First-principles data

| formula | symmetry | case | experimental value | method | remark | result |
|---|---|---|---|---|---|---|
| NaSb | P6_3/mmc | - | - | MS2 | - | density of states N(E) averaged over approximately E_F ± 0.2 eV 0.705 states/eV per atom |
| Sr2GaSbO6 | Fm-3m | - | - | GLLB-SC | doubtful | orientationally averaged effective hole mass (harmonic average) 1.234 m_0 |
| Nb5CN4 | R-3m | - | - | PET-OMAD-S (machine-learned potential) | without LO-TO splitting | top zone-centre optical mode 658 cm^-1 |
| Na5Cl3Br2 | Immm | - | - | optB88-vdW | - | orientationally averaged effective hole mass (harmonic average) 1.329 m_0 |
| CoAg3Cu2Sn6 | P-3m1 | - | - | DFT (PBEsol) | - | density of states N(E) averaged over approximately E_F ± 0.4 eV 0.457 states/eV per atom |
| Mo2RuCo | P3m1 | - | - | DFT (r2SCAN) | - | density of states N(E) averaged over approximately E_F ± 0.2 eV 0.811 states/eV per atom; ⟨v_F⟩ 4.061 10⁵ m/s; spin polarization ratio near the Fermi energy -12.89 %; maximum site-projected spin moment 1.559 μ_B |
| 4H-SiC | - | initial space group P63mc | SiC (24-layer polytype, R3m): volume 10.37 Å³/atom (diffraction) | rev-vdW-DF2 | - | mean atomic volume 10.4 A^3/atom |
| Fe3PbSn | R-3m | +1.8% [0001]/[1-100] shear strain | - | DFT (PBE) | - | net magnetic moment μ 1.28 μB/atom |
| Zn4OSe3 | R3m | - | - | LAK | - | calculated lowest direct band-gap energy E_dir 0.596 eV |
| GaAlN2 | Pmc2_1 | - | - | PET-OMat-S (machine-learned potential) | - | mean atomic volume 11.2 A^3/atom |
| Co2Pd3Ni3Ge8 | Pm | -0.8% biaxial strain in the (100) plane | - | DFT (PBEsol) | - | density of states N(E) averaged over approximately E_F ± 0.4 eV 0.388 states/eV per atom |
| WTaSe3Te | P3m1 | - | - | PBE+D3(BJ) | - | mean atomic volume 21.6 A^3/atom |
| ZrMoS4 | - | sheet, +1% biaxial strain in its plane | - | DFT (PBEsol) | - | average nearest-neighbor distance 2.443 angstrom; z_max − z_min of the atomic positions 3.157 angstrom; shortest Zr–neighbor distance in the first coordination shell 2.522 angstrom; longest center-to-vertex distance in the Zr coordination polyhedron 2.606 angstrom |
| Hf4Zr2C3N3 | Cm | +2.4% equibiaxial strain in (010), other strain components zero | - | DFT (PBE) | - | density of states N(E) averaged over approximately E_F ± 0.4 eV 0.241 states/eV per atom; E(ε) − E(0) 24.86 meV atom⁻¹; average in-plane normal stress (+ tensile, − compressive) 12.64 GPa |
| NiAs-type NiSb | - | initial space group P63/mmc | - | DFT (r2SCAN) | - | density of states N(E) averaged over approximately E_F ± 0.2 eV 0.453 states/eV per atom; ⟨v_F⟩ 6.589 10⁵ m/s |
| rutile VO2 | - | ferromagnetic (110) sheets with alternating magnetization | - | DFT (PBE) | - | net magnetic moment μ 0.00 μB/atom |
| SnGe6Pb | P3m1 | - | - | PET-OMat-S (machine-learned potential) | without LO-TO splitting | top zone-centre optical mode 268 cm^-1 |
| BeZn2S2Se | Imm2 | - | - | GLLB-SC | - | orientationally averaged effective hole mass (harmonic average) 0.438 m_0 |
| Cs2Pb2Cl5Br | Cmmm | +3% shear strain between [010] and [100] | - | PET-OMat-S (machine-learned potential) | - | E(ε) − E(0) 0.352 meV atom⁻¹; shearing stress 0.106 GPa |
| Ta4SeP | - | sheet | - | DFT (PBE) | doubtful | E_vac − E_F 3.78 eV |
| α-Ge3N4 | - | - | - | DFT (PBE) | - | electron band mass 0.26 m_0 |
| YAlN2 | R-3m | - | - | TPSS | - | orientationally averaged effective hole mass (harmonic average) 0.431 m_0 |
| PtAl2 | I4/mmm | in the unit cell of CoAl2 | unstrained PtAl2 (Fm-3m): band gap 0 eV (a metal, no gap) | PBE+SOC | - | calculated energy gap 0.00 eV |
| Mg2GeSiN4 | P2_1 | - | - | PET-OMAD-S (machine-learned potential) | - | lowest ω_opt(Γ) (< 0 if imaginary) 179.2 cm^-1 |